Task: estimate the r2SCAN+U+rVV10 result for a (0001)-oriented Cu1 F6 Ni1 surface in R3̄ (alternative termination) (remark: may be polar).
Answer: surface energy 1.21 J/m^2

Task: estimate the r2SCAN result for Bi6 O20 P4 Pb1 in P1̄.
Answer: G 37 GPa and E 95 GPa

Task: estimate the r2SCAN result for Mg3Al14O24 in P-3m1.
Answer: bulk modulus B 188 GPa

Q: What does r2SCAN+rVV10 give for Pd1 Ru1 Sb1 Te3 in Pca2₁?
A: The G is 56 GPa and the E is 142 GPa.

Q: What does HSE06 give for Nb2 O24 Sr7 Ti6 in R32?
A: The V/N is 12.3 A^3/atom.

Q: What does PBEsol give for C4 Hf4 N1 Nb1 in Cm?
A: The calculated density is 12.21 g/cc, the decomposition energy (negative if stable) is 10 meV per atom and the Fermi-level density of states is 0.23 per eV per atom.

Task: estimate the r2SCAN result for As4 Ra1 Sc8 Se6 in P2/m.
Answer: bulk modulus B 64 GPa

Task: estimate the r2SCAN+U result for Na1 O4 V2 in Pmmn (remark: the magnetic order is undecided).
Answer: maximum on-site magnetic moment 1.37 μB, magnetization 0.42 T and E(lowest non-FM order) − E(FM) 0.0 meV per magnetic atom

Task: estimate the r2SCAN result for N3 Si1 Zr4 in P6₃/mmc.
Answer: magnetic moment 0.00 Bohr magnetons per atom

Q: What does r2SCAN give for Ca1 O3 Sr2 in Fddd?
A: The E_form is -3.03 eV per atom.

Task: estimate the r2SCAN+rVV10 result for Hf2 Te1 in P4/nmm.
Answer: bulk modulus B 51 GPa

Q: What does r2SCAN give for SrBi2B4O10 in P-1?
A: The calculated band-gap energy is 4.19 eV.

When Na2GeO3 (Cmc21) is measured, the volume is 13.78 Å³/atom (diffraction).
Q: What does r2SCAN give for Na₂GeO₃ (sodium metagermanate) in Cmc2₁?
A: The V/N is 13.7 A^3/atom.

Q: What does HSE06 give for Br1 Cl3 Ge1 Mg1 Se1 Zn1 in P3m1?
A: The calculated band-gap energy is 2.93 eV.

Task: estimate the r2SCAN result for Gd2 H2 K1 S2 in R3̄m (remark: the magnetic order is undecided).
Answer: magnetic moment 2.11 Bohr magnetons per atom

Q: What does HSE06 give for Ca₃(PO₄)₂ (tricalcium orthophosphate) in P2₁/c?
A: The calculated minimum vertical gap between the valence and conduction bands is 7.06 eV.